wurtzite zinc monosulfide, -2% equibiaxial strain in (0001) / PBE / effective mass of electrons 0.19 mₑ [observed: unstrained ZnS (P63mc): electron mass 0.28 m_e (experimental value quoted from Madelung's 1992 compilation)]
Nb2AsP [P-6m2] / PET-MAD-S 1.6 (machine-learned potential) / formation energy from the elements -0.96 eV atom⁻¹
Hf2Li [I4/mmm] / PBEsol / θ_D from the mean sound velocity 213.5 K
Ga3BP4 [P-43m, No. 215] / PET-OMat-S (machine-learned potential) (remark: doubtful) / isotropic average of the lattice thermal conductivity tensor at 300 K 41.47 W/mK / directionally averaged lattice thermal conductivity at 300 K without isotope scattering 43.90 W/mK
GaAlN2 [R3m] / LDA / calculated minimum vertical band gap 2.721 eV
cubic rubidium hexafluorogermanate / PBEsol / formation energy from the elements -2.79 eV atom⁻¹
zinc silicon nitride (ZnSiN2) [P3m1, No. 156], (0001)-plane biaxial strain: +2%, cell clamped out of plane / PBEsol+U / effective mass of electrons 0.25 mₑ
Na2HgO2 [I4/mmm, No. 139], -1.5% equibiaxial strain in (001) / PET-OMat-S (machine-learned potential) / strain-induced change in total energy 1.864 meV atom⁻¹ / direction-averaged in-plane stress σ_ip (positive for tension) -1.283 GPa
AlH3 [R-3c], at 20 GPa / PBEsol / mean atomic volume 6.1 Å^3/atom [observed: AlH3 (Pnnm) at ambient pressure: volume 9.52 Å³/atom (293 K, diffraction)]
MgPt [P-6m2] / rSCAN / electronic density of states near the Fermi level (within about 0.2 eV) 0.430 states/eV per atom / mean Fermi velocity ⟨v_F⟩ 8.605 10⁵ m/s
MoV2 [Fd-3m], on the lattice of TaV2 / r2SCAN / intrinsic resistivity at 300 K 21.6 μΩ-cm
TaVC [P3m1] / PBEsol / mean atomic volume 12.2 Å^3/atom
TaAl2 [P6/mmm, No. 191] / PBE / mean atomic volume 16.3 Å^3/atom
TlYTe2 [R-3m] / PBEsol / ρ_calc 6.933 g/cm³ / average nearest-neighbor distance 3.141 Å / lattice constant a 4.356 Å / cell parameter along the c axis 23.99 Å / average Tl-site bond length (6 nearest neighbors) 3.374 Å [observed: density 6.49 g/cm³ (α-NaFeO2 type, X-ray density), a = 4.47, c = 24.32 Å (α-NaFeO2 type)]
hexagonal molybdenum monophosphide, external pressure of 2 GPa / PBEsol / dilatation ΔV/V -0.838 %
rock-salt LiBr [Fm-3m], at 15 GPa / PBEsol / mean atomic volume 15.0 Å^3/atom [observed: LiBr (Fm-3m) at ambient pressure: volume 20.81 Å³/atom (diffraction)]
zinc blende ZnSe, -2.4% uniaxial deformation along [001] / PBEsol / longitudinal wave speed c_L in a polycrystal 4.423 km/s / polycrystalline transverse sound velocity 2.300 km/s / θ_D from the mean sound velocity 272.7 K [observed: unstrained ZnSe (F-43m): longitudinal speed of sound 4.27 km/s (298 K), transverse speed of sound 2.46 km/s, Debye temperature 270 K (calorimetric, T to 0 limit, from fit to heat capacity data)]
ZnO [F-43m], -2% uniaxial strain along [001] / GW (G0W0 from PBE) / calculated minimum vertical band gap 1.768 eV [observed: unstrained ZnO (zinc blende, F-43m): band gap 3.27 eV]
wurtzite CdSe [P63mc], at 0.5 GPa / Stillinger-Weber (force field) / mean atomic volume 27.4 Å^3/atom [observed: CdSe (P63mc) at ambient pressure: volume 28.05 Å³/atom (diffraction)]
cubic indium monophosphide [F-43m, No. 216], -0.75% equibiaxial strain in (111) / WC / mean atomic volume 25.6 Å^3/atom [observed: unstrained InP (F-43m): volume 25.03 Å³/atom (diffraction)]
ScAlN2 [P3m1, No. 156], +2.4% equibiaxial strain in (0001) / HSE06 / calculated band-gap energy 4.02 eV
CaCd2P2 [P-3m1] / HSE06@PBE / calculated band-gap energy 1.69 eV [observed: band gap 1.58 eV (powder, photoluminescence)]
ZrTi2B6 [R-3m] / PBEsol / polycrystalline transverse sound velocity 7.001 km/s / θ_D from the mean sound velocity 1098 K
ZrTiC2 [P4/nmm, No. 129], 2/2 superlattice / WC / formation energy from the elements -0.87 eV atom⁻¹
Y2AsPO8 [I-4m2, No. 119] / PET-OMAD-S (machine-learned potential) / B_0 135 GPa
InAlP2 [P3m1], +1.6% biaxial strain in the (0001) plane / PBE+SOC / harmonic average of the effective mass of holes over crystal directions 0.339 mₑ
rock salt scandium monoarsenide [Fm-3m, No. 225] / AM05 / mean atomic volume 19.9 Å^3/atom [observed: volume 20.39 Å³/atom (diffraction)]
Re [Fm-3m] / rVV10 (remark: doubtful) / second-order elastic constant C44 215.1 GPa
wurtzite aluminum monophosphide / PET-OMAD-S (machine-learned potential) / isotropic average of the lattice thermal conductivity tensor at 300 K 73.19 W/mK / lattice thermal conductivity perpendicular to the c axis at 300 K 75.38 W/mK / c-axis lattice thermal conductivity at 300 K 68.83 W/mK / directionally averaged lattice thermal conductivity at 300 K without isotope scattering 73.19 W/mK [observed: AlP (zincblende, F-43m): thermal conductivity 90 W/(m K) (298 K), thermal conductivity 0.9 W/(cm K)]
2H-aluminium nitride / PBEsol / second-order elastic constant C13 107.4 GPa / second-order elastic constant C33 355.5 GPa / second-order elastic constant C44 111.7 GPa / Poisson's ratio ν_H in the Hill approximation 0.253 / empirical Vickers hardness estimate 18.09 GPa / longitudinal wave speed c_L in a polycrystal 10.55 km/s [observed: C13 99 GPa, C33 395 GPa (hexagonal, single crystal, 298 K), C44 118 GPa (hexagonal, single crystal, 298 K), Poisson's ratio 0.25 (ceramic, hot-pressed), Knoop hardness 1200 kgf/mm² (wurtzite, 300 K), longitudinal speed of sound 10.45 km/s (ceramic, sintered, 4-6 um grains, 1-2% voids)]
Ta3TiC4 [I4/mmm, No. 139] / PET-OMAD-S (machine-learned potential) / formation energy from the elements -0.80 eV atom⁻¹
AlB2-type tantalum diboride [P6/mmm, No. 191], external pressure of 6 GPa / PBE / mean atomic volume 9.1 Å^3/atom [observed: TaB2 (P6/mmm) at ambient pressure: volume 8.93 Å³/atom (diffraction)]